DFT results

ZnCdSn4O6 (Pm)
functional: MACE-MPA-0 (machine-learned potential)
cell volume per atom: 19.9 Å³/atom

AlNiLa (No. 12)
functional: r2SCAN
cell volume per atom: 20.9 Å³/atom

U2CoS5 (C2/c)
functional: HSE06
remark: doubtful
cell volume per atom: 19.8 Å³/atom

Ga3Ir2Mg2 (No. 12)
functional: PET-OMat-S (machine-learned potential)
cell volume per atom: 17.4 Å³/atom

GaAlBSb3 (Cc), P1 order with 71% unlike pairs
functional: PBEsol
cell volume per atom: 24.6 Å³/atom

Pd3Co5 (No. 160), at 5 GPa
functional: EAM (force field)
cell volume per atom: 12.4 Å³/atom

AuMn3N (No. 115)
functional: SevenNet-0 (machine-learned potential)
remark: doubtful
cell volume per atom: 12.3 Å³/atom

ε-Ti2N (P42/mnm), -2.4% biaxial strain in the (100) plane
functional: GFN1-xTB (tight binding)
cell volume per atom: 12.3 Å³/atom
observed: unstrained Ti2N (P42/mnm): volume = 12.37 Å³/atom (diffraction)

MoPt2 (Immm), at 12 GPa
functional: HSE12s
cell volume per atom: 14.3 Å³/atom
observed: MoPt2 (Immm) at ambient pressure: volume = 14.77 Å³/atom (diffraction)

BaLuAgS3 (Cmcm)
functional: r2SCAN
cell volume per atom: 23.8 Å³/atom

CS14 (R-3m), at 1 GPa
functional: HSE06+D3
cell volume per atom: 24.9 Å³/atom
observed: CS14 (R-3m) at ambient pressure: volume = 25.30 Å³/atom (diffraction)

C4H8I4Sn (P-421c)
functional: optPBE-vdW
cell volume per atom: 19.6 Å³/atom
observed: volume = 19.25 Å³/atom (298 K, diffraction)